Simulation summary

When TaMo3CN3 (P3m1) is calculated with PBE, the formation energy is -0.46 eV/atom.
We ran PET-OMat-S (machine-learned potential) on CdZnSSe (P3m1) and found that its formation energy is -0.64 eV/atom.
We ran rev-vdW-DF2 on palladium diarsenide (PdAs2) (I4/mmm) (remark: doubtful: it includes the strain energy of another functional's geometry) and found that its formation energy is -0.05 eV/atom.
We ran SevenNet-l3i5 (machine-learned potential) on GaSc2AlO6 (R3) and found that its formation energy is -2.93 eV/atom.
When Mg4SnSiO8 (F-43m) is calculated with PBE (remark: doubtful: it includes the strain energy of another functional's geometry), the formation energy is -2.48 eV/atom.
We ran PET-OMAD-S+D3(BJ) (machine-learned potential) on zinc-blende indium antimonide and found that its formation energy is 0.01 eV/atom. As measured, it has a formation enthalpy of -30.5 kJ/mol.
We ran PET-OMAD-S (machine-learned potential) on In2AlSb3 (I-4m2) and found that its formation energy is -0.08 eV/atom.
We ran PBE on Ta2Mo2O11 (R-3m) (remark: doubtful: it includes the strain energy of another functional's geometry) and found that its formation energy is -2.40 eV/atom.